DFT results

- AlLa2O6Sc (space group Cm, #8): PBEsol average volume per atom 15 A^3/atom
- Ag3Pt (space group Pm-3m): PBEsol average volume per atom 16 A^3/atom
- In2N3Y (space group Immm, #71): PBE average volume per atom 14 A^3/atom
- ScTaAl2Si2 (space group C2): PBE average volume per atom 17 A^3/atom
- TiO2 (titanium(IV) oxide) (space group Pnma, #62): PBE average volume per atom 17 A^3/atom [experiment: TiO2 (P42/mnm): volume = 10.41 Å³/atom (diffraction)]
- ZrTiS4 (space group Cmmm): GFN1-xTB (tight binding) (remark: doubtful: it relaxed to a cell whose proportions differ from the given one's by over 8%) average volume per atom 20 A^3/atom
- Ag4BrCl4IK2 (space group Pm, #6): PET-OMat-S+D3(BJ) (machine-learned potential) average volume per atom 29 A^3/atom
- Hg6Mg2SSeTe6 (space group R3m, #160): MACE-MPA-0 (machine-learned potential) average volume per atom 34 A^3/atom
- GeSiTi2 (space group Pmmm, #47): PBE average volume per atom 15 A^3/atom
- Al6PSb2As3 (space group Pm): PBEsol average volume per atom 24 A^3/atom
- β-cesium trichlorochromate(II): r2SCAN (remark: not the ground state) average volume per atom 29 A^3/atom [experiment: CsCrCl3 (P63mc): volume = 28.38 Å³/atom (diffraction)]
- GeHfO8SiSn (space group Pmmm, #47): SevenNet-l3i5 (machine-learned potential) average volume per atom 11 A^3/atom
- rock-salt LaS (space group Fm-3m): PBE average volume per atom 25 A^3/atom [experiment: volume = 25.08 Å³/atom (diffraction)]
- Fe2GdGe2 (space group I4/mmm, #139): MACE-MPA-0 (machine-learned potential) (remark: doubtful: it relaxed to a cell whose proportions differ from the given one's by over 8%) average volume per atom 16 A^3/atom
- O4SiSn (space group P-42_1m, #113): rigid-ion Morse (force field) average volume per atom 10 A^3/atom
- BiSbSeTe2 (space group R3m, #160): PET-MAD-S 1.6+D3(BJ) (machine-learned potential) average volume per atom 32 A^3/atom
- C4NbTaVZr (space group R3m, #160): PBEsol average volume per atom 11 A^3/atom
- HfZrO4 (hafnium zirconate) (space group Pc, #7): SevenNet-l3i5 (machine-learned potential) average volume per atom 12 A^3/atom
- AlInSb2 (space group R3m, #160): PBE average volume per atom 33 A^3/atom
- O6Sr2TiZr (space group P4mm, #99): MACE-MPA-0 (machine-learned potential) average volume per atom 14 A^3/atom
- WO3 (tungstia) (space group Cmcm, #63): r2SCAN average volume per atom 14 A^3/atom [experiment: WO3 (P21/c): volume = 13.24 Å³/atom (diffraction)]
- Al2Ga3In5Sb10 (space group Pm, #6): PET-OMAD-S (machine-learned potential) average volume per atom 32 A^3/atom
- GePt2Si (space group Pmc2_1, #26): PBE average volume per atom 16 A^3/atom
- InGaAl2P4 (space group Cm): PBE average volume per atom 22 A^3/atom